Within r2SCAN+rVV10, AlBN2 in Pm ((100) in-plane biaxial strain of +1.2%) is found to have an atomic volume of 9.6 Å3/atom.
Within r2SCAN+SOC, TiNbMoCu in F-43m (+1% biaxial strain in the (001) plane, other dimensions held) is found to have an electronic DOS in a window of about ±0.2 eV centered on the Fermi energy of 0.953 states/eV per atom, an average band velocity magnitude at EF of 3.401 10⁵ m/s, a strain energy per atom of 3.606 meV atom⁻¹ and a mean in-plane stress σ∥ (positive = tensile) of 3.701 GPa.
La4Se3SCl4 in Pm (+2.4% equibiaxial strain in (001), other strain components zero) was studied in DFT (PBEsol), where its lowest zone-centre optic mode frequency (negative when imaginary) equals 48.16 cm^-1.
Within DFT (r2SCAN), Cs2Te5 in C2/m is found to have an atomic volume of 43.7 Å3/atom.
Ta3GeC in Cmcm was studied in PET-OMAD-S (machine-learned potential), where its enthalpy of formation equals -0.59 eV atom⁻¹.
K2PdS2 in Cmc21 was studied in DFT (PBEsol), where its bulk elastic modulus equals 36 GPa.
Hf3ZrV2N6 in P-6m2 (constrained to the Hf3ZrNb2N6 lattice) was studied in hybrid DFT (HSE06), where its computed band gap Eg equals 0.00 eV.
Within DFT (r2SCAN), InGa4P2Sb3 in I-4m2 is found to have an elastic-constant Debye temperature TD of 294.4 K.
Ge4S7Te in R3m was studied in DFT (PBEsol), where its atomic volume equals 20.1 Å3/atom.
GaAlNP in P3m1 (under 3 GPa) was studied in hybrid DFT (HSE06), where its atomic volume equals 15.1 Å3/atom.
Within rigid-ion Morse (force field), cuprite Cu2O (+3% strain along [110], no Poisson relaxation) is found to have a strain energy per atom of 4.606 meV atom⁻¹ and an applied uniaxial stress (σ > 0 for tension) of 3.742 GPa.
Within DFT (PBEsol), Ba4As5P7 in P1 is found to have a Voigt–Reuss–Hill shear modulus of 21.26 GPa, a VRH-averaged elastic modulus E of 54.06 GPa, a highest Γ-point phonon frequency of the simulation cell of 447.1 cm^-1, a ΔE_mix vs. P21/c BaP3 and P21/c BaAs3 of 18.90 meV atom⁻¹, a ν (Hill average) of 0.271 and a longitudinal sound velocity vl (polycrystalline) of 3.834 km s⁻¹.
Na3UO4 in I4/mmm was studied in DFT (PBEsol), where its mass per unit volume equals 5.805 g/cm³, its mean NN distance equals 2.197 Å, its lattice parameter a equals 4.604 Å, its c-axis length equals 10.01 Å and its average distance from the Na site to its 6 nearest neighbors equals 2.453 Å.
Within DFT (r2SCAN), In3GaAlAs5 in R3m is found to have a mass per unit volume of 5.174 g/cm³, a mean NN distance of 2.539 Å, a lattice parameter a of 4.194 Å, a c-axis length of 51.56 Å and an average distance from the As site to its 4 nearest neighbors of 2.573 Å.
Pb2SnBr6 in R-3m was studied in DFT-LDA, where its enthalpy of formation equals -1.12 eV atom⁻¹.
Ba3Ca3Bi2SbH3 in R32 was studied in DFT-LDA, where its bulk elastic modulus equals 39 GPa.
Ti2Sn3C5 in P3m1 was studied in DFT (r2SCAN), where its mass per unit volume equals 5.782 g/cm³, its mean NN distance equals 2.095 Å, its lattice parameter a equals 3.547 Å, its c-axis length equals 13.49 Å and its average distance from the Sn site to its 4 nearest neighbors equals 2.179 Å.
HfZrMo2 in P4/mmm was studied in PET-OMAD-S (machine-learned potential), where its lowest zone-centre optic mode frequency (negative when imaginary) equals 94.82 cm^-1.
Within DFT (PBEsol), BeH2 in I-42d (-2.4% uniaxial deformation along [100]) is found to have an atomic volume of 7.4 Å3/atom. In the lab, unstrained BeH2 (Ibam) shows a volume of 8.09 Å³/atom (diffraction).
NbTi2 in Fd-3m was studied in mBEEF, where its atomic volume equals 17.4 Å3/atom.
BSeF in R3m was studied in r2SCAN+rVV10, where its me* equals 0.38 m_e.
Sr2GeO4 in I4/mmm ((001) in-plane biaxial strain of +2%) was studied in RS-DDH, where its computed band gap Eg equals 5.26 eV.
Within r2SCAN+rVV10, full-Heusler Co2MnGa is found to have a magnetic moment per atom of 1.09 Bohr magnetons per atom. In experiments on it, the saturation moment per atom is 1.01 μB (L21, spontaneous magnetisation at 4.2 or 5 K).
Within r2SCAN+D3(BJ), Ca2Cu2BiAs in P-6m2 is found to have an enthalpy of formation of -0.71 eV atom⁻¹.